Task: estimate the r2SCAN+rVV10 result for CaNiO in P42/mmc (fixed CaNiN cell) (remark: doubtful: the average over energy may be far from the value at the Fermi level itself, and can even change the other way).
Answer: DOS near E_F (about ±0.2 eV) 0.331 states/eV per atom

Q: What does SG4 give for SnPb2Si13 in P-42m ((001)-plane biaxial strain: +2.4%, cell clamped out of plane)?
A: The E_strain is 13.76 meV/atom and the average in-plane normal stress (+ tensile, − compressive) is 3.880 GPa.

Measurements on Mn3Sn (P63/mmc) at ambient pressure find an ordered moment of 3 μB (for Mn, by neutron diffraction).
Task: estimate the rVV10 result for Mn3Sn in P63/mmc (external pressure of 2 GPa).
Answer: DOS near E_F (about ±0.2 eV) 0.895 states/eV per atom, spin polarisation of the electronic states near the Fermi level 8.24 %, largest local magnetic moment (spin contribution) 1.683 Bohr magnetons, E_MAE (easy axis > 0) -0.061 meV/atom, magnetocrystalline anisotropy energy density (positive for an easy axis) -0.711 MJ/m³ and orbital part of the moment on the most strongly magnetic element 0.023 Bohr magnetons

Q: What does r2SCAN meta-GGA give for HfZrAg in P4/nmm?
A: The DOS near E_F (about ±0.2 eV) is 0.478 states/eV per atom, the Voigt–Reuss–Hill shear modulus is 47.79 GPa, the polycrystalline Young's modulus (Hill) is 125.9 GPa, the elastic tensor component C11 is 178.1 GPa, the elastic tensor component C12 is 66.81 GPa and the elastic tensor component C13 is 98.51 GPa.